{"compound": "Li2AuGe", "space_group": "F-43m, cubic", "system": "at 1.5 GPa", "method": "GGA-PBE", "electronic density of states near the Fermi level (within about 0.2 eV) [states/eV per atom]": 0.259, "average band velocity magnitude at E_F [10⁵ m/s]": 9.726, "orientationally averaged unscreened plasma frequency [eV]": 6.681, "ρ × λ (directional average) [10⁻¹⁶ Ω m²]": 11.10}
{"compound": "antiferrodistortive SrTiO3", "system": "-2.4% biaxial strain in the (001) plane", "method": "mBJ", "calculated bandgap energy [eV]": 3.03, "experiment": "unstrained SrTiO3 (perovskite, I4/mcm): band gap = 3.26 eV (single crystal, 3 K, optical absorption)"}
{"compound": "CoSnH3", "space_group": "Cmcm", "method": "PBE+D3(BJ)", "heat of formation [eV/atom]": 0.16}
{"compound": "Sn3SSe5", "space_group": "P3m1, trigonal", "system": "-1.5% uniaxial strain along [0001]", "method": "PBE+D3(BJ)", "conduction-band effective mass [m_e]": 0.26}
{"compound": "Ag2LiCl2Br", "space_group": "P3m1", "system": "+3% biaxial strain in the (0001) plane, other dimensions held", "method": "GGA-PBE", "remark": "doubtful", "hole effective mass (harmonic mean over directions) [m_e]": 1.497}
{"compound": "CoNiSi2", "space_group": "P21, monoclinic", "method": "r²SCAN", "remark": "doubtful: it includes the strain energy of another functional's geometry", "heat of formation [eV/atom]": -0.46}
{"compound": "Cd2AsI", "space_group": "P3m1, trigonal", "system": "on the lattice of Hg2AsI", "method": "PW91", "electronic density of states near the Fermi level (within about 0.2 eV) [states/eV per atom]": 0.176, "average band velocity magnitude at E_F [10⁵ m/s]": 4.366}
{"compound": "GeSi3O8", "space_group": "C2, monoclinic", "system": "-3% uniaxial strain along [001]", "method": "SCAN", "calculated smallest direct gap [eV]": 5.405}